Experiment gives WN (P-6m2) a volume of 10.23 Å³/atom (diffraction). We ran DFT-PBEsol on NbO-type tungsten mononitride and found that its volume is 11 Å³/atom. When RuCoPbO6 [P312, trigonal] (at 8 GPa) is calculated with DFT-r2SCAN, the volume is 11 Å³/atom.